Computed values

At the DFT (PBE) level, a nanosheet of In<sub>2</sub>Te<sub>3</sub> (diindium tritelluride) (constrained to the Sb<sub>2</sub>Te<sub>3</sub> lattice) shows an electron affinity of 3.95 eV.
At the DFT (LDA) level, Sc<sub>3</sub>AlIn<sub>2</sub>N<sub>6</sub> (C2/m) shows a directionally averaged hole effective mass (harmonic mean) of 0.319 m₀.
At the HSE06@PBE level, BaAl<sub>2</sub>HfO<sub>6</sub> (P4/mmm) shows a calculated band gap of 3.84 eV.
According to revPBE, Zn<sub>2</sub>ScAl<sub>3</sub>O<sub>8</sub> (Cm) (remark: doubtful: it includes the strain energy of another functional's geometry) has a formation energy from the elements of -2.50 eV per atom.
According to PBE+U, CrMn2AsO7 (Cm) has a volume per atom of 12.7 A^3/atom.
At the revPBE level, PtMg2 (Fm-3m) shows a lowest q = 0 optical phonon frequency ν<sub>opt</sub> (minus sign if imaginary) of 187.4 cm⁻¹.
As measured, CoB2SnO6 (R-3) has a saturation moment per atom of 0.213 μB (powder, in a saturating field, 1.8 K, saturation magnetization in fields up to 14 T). At the PBE+U level, CoB<sub>2</sub>SnO<sub>6</sub> (R-3) shows a net magnetization of 0.30 Bohr magnetons per atom.
According to GFN1-xTB (tight binding), Ga<sub>4</sub>NPAs<sub>2</sub> (Aem2) has a total-energy difference E − E(ordered I-4) of 3.013 meV/atom.
According to DFT (r2SCAN), TaGe (F-43m) has a density of states N(E) averaged over approximately E<sub>F</sub> ± 0.2 eV of 0.703 states/eV per atom and a mean Fermi velocity ⟨v<sub>F</sub>⟩ of 4.225 10⁵ m/s.
According to PBE+U, Cs2MnHgF6 (I4/mmm) has a volume per atom of 18.5 A^3/atom.
At the PET-MAD-S 1.6 (machine-learned potential) level, HfZrCN (P3m1) shows a formation energy from the elements of -1.43 eV per atom.
According to DFT (PBEsol), AlGaO<sub>3</sub> (R3c) ((11-20) biaxial strain, ε = -1%) has a volume per atom of 9.0 A^3/atom.
At the DFT (r2SCAN) level, W<sub>4</sub>N<sub>3</sub> (I4/mmm) (4 GPa) shows a volume per atom of 11.0 A^3/atom.
At the DFT (PBEsol) level, HfNb3O8 (Immm) (-3% biaxial strain in the (001) plane) shows a density of states N(E) averaged over approximately E<sub>F</sub> ± 0.4 eV of 0.458 states/eV per atom.
In the lab, Al2Cu (θ, I4/mcm) shows a formation enthalpy of -40.2 kJ/mol. According to DFT (LDA), fluorite-type Al2Cu (Fm-3m) (remark: doubtful: it includes the strain energy of another functional's geometry) has a formation energy from the elements of -0.21 eV per atom.
According to PET-MAD-S 1.6 (machine-learned potential), cubic potassium antimonide (remark: without LO-TO splitting) has a top zone-centre optical mode of 119 cm⁻¹.
In experiments on MgS (Fm-3m), the volume is 17.61 Å³/atom (diffraction). According to SevenNet-0+D3(BJ) (machine-learned potential), MgS (P63mc) has a volume per atom of 22.2 A^3/atom.
When Bi2Te3 (R-3m) is measured, the volume is 33.95 Å³/atom (diffraction). At the DFT (LDA) level, Bi<sub>2</sub>Te<sub>3</sub> (bismuth(III) telluride) (R-3m) shows a volume per atom of 33.2 A^3/atom.
According to DFT (PBEsol), CrFeHgZn (P4mm) (6 GPa) (remark: not the ground state) has a volumetric change of -4.483 %.
At the CHGNet 0.3.0 (machine-learned potential) level, Li6NBr3 (I4/m) (-3% uniaxial strain along [100]) shows an energy relative to the unstrained structure of 0.628 meV/atom and a uniaxial stress σ (positive in tension) of -0.428 GPa.
According to DFT (LDA), InNa<sub>3</sub>S<sub>2</sub> (Pmmm) has a Voigt–Reuss–Hill shear modulus of 9.59 GPa, a VRH Young's modulus of 25.74 GPa, a Hill-averaged Poisson ratio of 0.342, a polycrystalline longitudinal elastic wave velocity v<sub>l</sub> of 3.874 km s⁻¹, a transverse acoustic velocity v<sub>T</sub> in polycrystalline form of 1.900 km s⁻¹ and a θ<sub>D</sub> from elastic constants of 215.0 K.
According to DFT (PBE), Hg<sub>2</sub>PI (R3m) has a density of states N(E) averaged over approximately E<sub>F</sub> ± 0.2 eV of 0.053 states/eV per atom.
At the rev-vdW-DF2 level, Sb2O3 (Fd-3m) shows a conduction-band effective mass of 0.56 m₀.
According to PET-MAD-S 1.6 (machine-learned potential), Ge3Si5 (P3m1) (-1.5% biaxial strain in the (0001) plane) (remark: without LO-TO splitting) has a top zone-centre optical mode of 501 cm⁻¹.